Calculated properties

At the mBEEF level, tetragonal RuPt4 (I4/m, No. 87) shows a calculated band gap of 0.00 eV.
According to r2SCAN, TaMo3CN3 (P3m1) has a density of states within about 0.2 eV of the Fermi level of 0.550 states/eV per atom.
At the PET-OMat-S (machine-learned potential) level, trigonal Ta3TiN2 (P3m1, No. 156) shows a formation energy of -1.00 eV/atom.
At the r2SCAN+D3(BJ) level, triclinic SnPt3S4Se2Te2 (P1, No. 1) shows a density of 7.742 g/cm³, a mean distance to the nearest neighbour of 2.486 Å, a lattice constant a of 6.436 Å, a lattice constant b of 6.603 Å, a lattice constant c of 7.478 Å and a mean distance from Pt to its 6 nearest neighbours of 2.510 Å.
At the HSE06 level, BeCdGeS3O (P1) (-1% biaxial strain in the (010) plane) shows a calculated smallest direct gap of 3.131 eV.
At the r2SCAN level, tetragonal HfZr5N6 (P4/mmm, No. 123) shows a formation energy of -1.93 eV/atom.
At the LDA (VWN) level, rhombohedral MgAgCl3 (R-3, No. 148) shows a mean electron effective mass of 0.32 m_e.
According to WC, orthorhombic InAlAsSb (Pmmn, No. 59) (remark: doubtful: it includes the strain energy of another functional's geometry) has a formation energy of -0.01 eV/atom.
According to HSE06, rhombohedral Rb2CdSnCl6 (R-3, No. 148) has a lattice constant a of 7.660 Å, a lattice constant c of 18.26 Å, a density of 3.300 g/cm³, a mean distance to the nearest neighbour of 2.799 Å and a mean distance from Rb to its 9 nearest neighbours of 3.641 Å.
At the r2SCAN level, AlBSb2 (P-4m2) shows a calculated smallest direct gap of 0.436 eV.
At the r2SCAN level, trigonal ZrTi2Pt3Si3 (P3m1, No. 156) (-1% equibiaxial strain in (0001)) shows a lowest optical phonon at the zone centre (negative if imaginary) of 76.87 cm⁻¹, a mean electronic relative permittivity of 15.92 and a long-wavelength refractive index (mean over directions) of 3.990.
According to PBEsol, Ba2ZrTiO6 (Fm-3m) has a lowest optical phonon at the zone centre (negative if imaginary) of 111.9 cm⁻¹, a mean electronic relative permittivity of 5.670, a long-wavelength refractive index (mean over directions) of 2.381 and a birefringence (extraordinary less ordinary index) of 0.000.
In the lab, BiSeBr (Pnma) shows a highest zone-centre phonon of 180 cm⁻¹ (film, Raman). At the PET-MAD-S 1.6+D3(BJ) (machine-learned potential) level, hexagonal BiSeBr (bismuth selenobromide) (P63mc, No. 186) (+2.25% equibiaxial strain in (0001)) (remark: without LO-TO splitting) shows a highest zone-center phonon frequency of 181 cm-1.
At the PBEsol level, orthorhombic Nb3CuAu2Zn6 (Cmmm, No. 65) ([010] axis strained by -3.6%, remaining dimensions unchanged) shows a density of states within about 0.4 eV of the Fermi level of 0.401 states/eV per atom and a uniaxial stress, positive in tension of -7.809 GPa.
According to HSE06, InAlBSb3 (Pmn21) has a mean electron effective mass of 0.32 m_e.
According to r2SCAN+D3(BJ), orthorhombic O (oxygen) (Cmcm, No. 63) (pressure: 3 GPa) (remark: without LO-TO splitting) has a highest zone-center phonon frequency of 1617 cm-1.